First-principles data

Within hybrid DFT (HSE06), orthorhombic O4SnTi [#65] is found to have a computed minimum direct energy gap of 3.327 eV.
orthorhombic N4Si2Sn [#74] was studied in PBE0@PBE, where its computed minimum direct energy gap equals 3.723 eV.
orthorhombic GeSi3 [#31] was studied in PBE0@PBE, where its computed minimum direct energy gap equals 1.575 eV.
Within GLLB-SC, orthorhombic Cl2Li5PS4 [#38] (ε_biax = +1% in the (001) plane) is found to have a computed minimum direct energy gap of 4.857 eV.
Within HSE06@PBE, Al2InGaSe6 [R3] (at 6 GPa) is found to have a computed minimum direct energy gap of 1.660 eV.
Zr3N2O3 [Cmcm] (+1% uniaxial strain along [001], other dimensions held) was studied in PBE0@PBE, where its computed minimum direct energy gap equals 5.176 eV.
cubic K2NbO6V [#225] was studied in B3LYP, where its computed minimum direct energy gap equals 2.091 eV.
Within PBE+D3(BJ), cubic spinel cadmium indate (ε_biax = -1.5% in the (001) plane) is found to have a computed minimum direct energy gap of 1.177 eV.
Within optB88-vdW, monoclinic GeHf3O8 [#8] is found to have a computed minimum direct energy gap of 3.330 eV.
Within HSE06@PBE, Cs2TaNbO6 [Fm-3m] is found to have a computed minimum direct energy gap of 3.269 eV.
Within GW (G0W0 from PBE), In2AlAs3 [P3m1] is found to have a computed minimum direct energy gap of 0.770 eV.
Within PBE0@PBE, hexagonal N2NbSY [#187] is found to have a computed minimum direct energy gap of 2.120 eV.
Within HSE06@PBE, orthorhombic GaIn2P3 [#44] (uniaxial strain ∥ [010]: +1.6%) is found to have a computed minimum direct energy gap of 1.539 eV.
GaB2N2P [P3m1] (on the lattice of AlB2N2P) was studied in SCAN, where its computed minimum direct energy gap equals 1.582 eV.
Within HSE06@PBE, orthorhombic CdO3Zn2 [#44] is found to have a computed minimum direct energy gap of 1.743 eV.
Within HSEsol, tetragonal GaO8P2Sc [#81] (ε_biax = -2% in the (001) plane) is found to have a computed minimum direct energy gap of 6.842 eV.
Mg2ZnO3 [I4/mmm] (+1.6% biaxial strain in the (001) plane, other dimensions held) was studied in PBE0@PBE, where its computed minimum direct energy gap equals 5.496 eV.
W3MoO12 [Cmmm] was studied in DFT (LDA), where its computed minimum direct energy gap equals 0.236 eV.
cubic Al3As4Ga [#215] (ε_biax = -0.75% in the (111) plane) was studied in DFT-PBEsol, where its computed minimum direct energy gap equals 1.208 eV. Measurements on unstrained Ga0.25Al0.75As (alloy, F-43m) find a smallest direct gap of 2.42 eV (300 K, Schottky barrier photoresponse).
orthorhombic CuGaSSe [#25] was studied in DFT-PBE (remark: doubtful: the gap is so narrow that the bands may be crossed or inverted), where its computed minimum direct energy gap equals 0.024 eV. In experiments on CuGaSSe (I-42d), the band gap is 2.08 eV (experimental value quoted from Samanta).
Within DFT (r2SCAN), cubic BaGeMg [#216] is found to have a computed minimum direct energy gap of 0.812 eV.
orthorhombic hafnium germanate [#65] (ε_biax = -0.8% in the (010) plane) was studied in PW91, where its computed minimum direct energy gap equals 1.717 eV.
Within HSE06@PBE, orthorhombic HfS4Zr [#59] is found to have a computed minimum direct energy gap of 1.736 eV.
Within hybrid DFT (HSE06), rhombohedral O8Si3Ti [#160] is found to have a computed minimum direct energy gap of 6.119 eV.